Calculated properties

Task: estimate the MACE-MPA-0+D3(BJ) (machine-learned potential) result for ordered Ti0.5Zr0.5O2 in Pmc21, orthorhombic.
Answer: formation energy -3.23 eV/atom
In experiments on ZrTiO4 (orthorhombic alpha-PbO2 type, disordered, Pbcn), the formation enthalpy is -2015 kJ/mol (powder, 298 K, oxide-melt solution calorimetry with tabulated oxide enthalpies).

Task: estimate the PBEsol+D3(BJ) result for Sn2Sb2Te2Se3 in Cm, monoclinic.
Answer: formation energy -0.23 eV/atom

Q: What does HSE give for Ag2YCaGe2 in P-3m1, trigonal?
A: The formation energy is -0.56 eV/atom.

Task: estimate the SCAN+rVV10 result for HfSrO3 in C2/m, monoclinic.
Answer: formation energy -3.66 eV/atom
Experiment gives HfSrO3 (Pnma) a formation enthalpy of -426.26 kcal/mol (298 K).

Task: estimate the revTPSS result for InTl3K2Br6 in C2, monoclinic (remark: doubtful: it includes the strain energy of another functional's geometry).
Answer: formation energy -1.16 eV/atom

Task: estimate the TPSS result for SrO2 in P42/mnm, tetragonal (remark: doubtful: it includes the strain energy of another functional's geometry).
Answer: formation energy -1.85 eV/atom
As measured, SrO2 (I4/mmm) has a formation enthalpy of -641.42 kJ/mol (298 K).

Task: estimate the rVV10 result for Sn2S3Te in Pm.
Answer: formation energy -0.35 eV/atom

Q: What does HSE give for GaCdPdBa in R3m, rhombohedral?
A: The formation energy is -0.55 eV/atom.

Q: What does BEEF-vdW give for TiZrNSe in P-6m2, hexagonal?
A: The formation energy is -1.36 eV/atom.

Task: estimate the GGA-PBEsol result for Al5N2PAs2 in Cm.
Answer: formation energy -0.63 eV/atom

Q: What does HSE give for CdAu2GeSe2Te2 in Fmm2, orthorhombic (remark: doubtful: it includes the strain energy of another functional's geometry)?
A: The formation energy is -0.21 eV/atom.

Q: What does RPA@r²SCAN give for Sc2RhNi in P4/mmm (remark: doubtful: it includes the strain energy of another functional's geometry)?
A: The formation energy is -0.74 eV/atom.

Q: What does LDA give for Mo3Pb in Pm-3n?
A: The formation energy is 0.39 eV/atom.

Q: What does HSE give for Ru5V2W in Fmm2, orthorhombic?
A: The formation energy is -0.16 eV/atom.

Task: estimate the HSE result for Ag3Fr2I2Br3 in C2/m, monoclinic.
Answer: formation energy -1.04 eV/atom

Q: What does MACE-MPA-0 (machine-learned potential) give for Al2BaSe4 in I4/m, tetragonal?
A: The formation energy is -1.26 eV/atom.